First-principles data

formula & space group & system & method & remark & result & lab value \\
\hline
ZnTa2N4 & Cc & no spin & DFT-r2SCAN & - & heat of formation -1.00 eV atom⁻¹ & - \\
Al5Gd3O12 garnet & - & - & an estimate of Ce³⁺'s light (r²SCAN+U ΔSCF and a learned potential's force constants, scaled to measurement) & - & estimated Ce³⁺ 5d→4f emission energy 2.19 eV & - \\
Pt5RbGe2 & Immm & (1 0 0) surface plane & DFT-r2SCAN & - & surface energy per unit area 0.90 J/m^2 & - \\
MnSn2O6 & P42/mnm & - & r²SCAN+U+rVV10 & - & largest local moment 2.65 μ_B; saturation magnetic polarisation Js 0.35 T; FM stabilisation energy against the most favourable competing order 2 meV per magnetic atom & - \\
AlNaCs2P2 & Ibam & - & r²SCAN+rVV10 & - & average volume per atom 28.4 Å3/atom & - \\
HfNa2S3 & C2/m & - & r²SCAN+rVV10 & - & net magnetization 0.00 Bohr magnetons per atom & - \\
Er2CO & R-3m & (10-14) surface & DFT-r2SCAN & on (10−14), next to C and Er & dissociative chemisorption energy of H2 with fragments on neighbouring sites at the r²SCAN level -1.15 eV & - \\
ThCr2Si2-type Pd2LaAs2 & - & - & DFT-r2SCAN & - & density 8.51 g/cm³; energy relative to competing phases 24 meV per atom; cohesive energy of the solid 4.56 eV atom⁻¹; density of states at the Fermi energy 0.30 per eV per atom & - \\
defect chalcopyrite Ga2ZnTe4 & I-4 & - & DFT-HSE06 & - & calculated direct band gap 1.93 eV; calculated energy gap including spin-orbit interaction 1.58 eV; density 5.48 g/cm³; energy relative to competing phases -16 meV per atom & band gap = 1.35 eV (defect chalcopyrite, 298 K, structure assignment uncertain), band gap = 1.35 eV (defect chalcopyrite, 298 K), density = 5.67 g/cm³ (defect chalcopyrite, structure uncertain) \\
AlZr4N2 & Cmcm & (0 2 3) surface plane & DFT-r2SCAN & - & vacuum work function 3.40 eV & - \\
BiPd2 & I4/mmm & - & DFT-r2SCAN & - & modulus of elasticity in shear 21 GPa; modulus of elasticity 60 GPa & - \\
ZrSc4O & C2/c & (3 0 1) surface plane & r²SCAN+rVV10 & - & surface energy per unit area 1.59 J/m^2 & - \\
HfFeP & Pnma & - & r²SCAN+rVV10 & - & modulus of elasticity in shear 112 GPa; modulus of elasticity 277 GPa & - \\
Au3K3Br8 & C2/c & - & r²SCAN+rVV10 & - & modulus of elasticity in shear 6 GPa; modulus of elasticity 15 GPa & - \\
Co4Fe5Ge & R-3m & - & DFT-r2SCAN & - & heat of formation -0.18 eV atom⁻¹ & - \\
La2ZnO4 & Cmce & (100) surface & r²SCAN+rVV10 & may be polar & surface energy per unit area 2.18 J/m^2 & - \\
ThCr2Si2-type Co2LaSi2 & I4/mmm & - & DFT-r2SCAN & - & bulk modulus 110 GPa & - \\
rock salt MgSe & Fm-3m & - & DD-r²SCANH with spin-orbit coupling & - & calculated bandgap energy 3.26 eV & MgSe (zinc blende, F-43m): band gap = 4.05 eV (300 K) \\
In16Cd7IrGe8As32 & Fmm2 & - & r²SCAN+rVV10 & - & largest local moment 0.30 μ_B; saturation magnetic polarisation Js 0.00 T; Fermi-level spin polarization magnitude 0.00 %; FM stabilisation energy against the most favourable competing order -14 meV per magnetic atom & - \\
PdMgSi & P63/mmc & - & DFT-r2SCAN & - & density 5.54 g/cm³; energy relative to competing phases 119 meV per atom; cohesive energy of the solid 3.94 eV atom⁻¹; density of states at the Fermi energy 0.30 per eV per atom & - \\
AgSbP2Te6 & R-3 & - & r²SCAN+rVV10 & - & density 5.74 g/cm³; energy relative to competing phases 82 meV per atom; cohesive energy of the solid 2.78 eV atom⁻¹ & - \\
cubic SrZrO3 & Pm-3m & (210) surface & DFT-r2SCAN & - & surface energy per unit area 1.34 J/m^2 & - \\
La2Ni4GeSb3 & P-4m2 & (101) surface, no spin & DFT-r2SCAN & - & surface energy per unit area 1.07 J/m^2 & - \\
B2 AlSc & Pm-3m & (2 1 1) surface plane & DFT-r2SCAN & - & vacuum work function 3.46 eV & - \\
Ra3Te2O9 & P63/mmc & - & DFT-r2SCAN & - & net magnetization 0.00 Bohr magnetons per atom & - \\
SrK2P4O12 & I-4 & - & DFT-r2SCAN & - & bulk modulus 29 GPa & - \\
Ho2TaPt9 & P4/mmm & - & DFT-r2SCAN & - & bulk modulus 217 GPa & - \\
SnZnTl2Te4 & I-42m & - & DFT-HSE06 & - & calculated bandgap energy 0.78 eV & - \\
Sn4ZnPb11Te16 & Cm & - & HSEsol & - & density 7.67 g/cm³; energy relative to competing phases 28 meV per atom & - \\
CoP & Pnma & (011) surface & RPBE & on (011), next to Co & dissociative adsorption barrier of gas-phase H2 (RPBE) 0.75 eV; DFT-RPBE transition state energy for dissociative chemisorption of H2 0.75 eV; RPBE energy of H2 fragments coadsorbed on neighboring sites 0.75 eV & - \\
Be2CdTe3 & Fdd2 & - & DFT-HSE06 & - & calculated bandgap energy 2.69 eV & - \\
FeNbO4 & C2/m & (001) surface & DFT-r2SCAN & - & surface energy per unit area 0.66 J/m^2 & - \\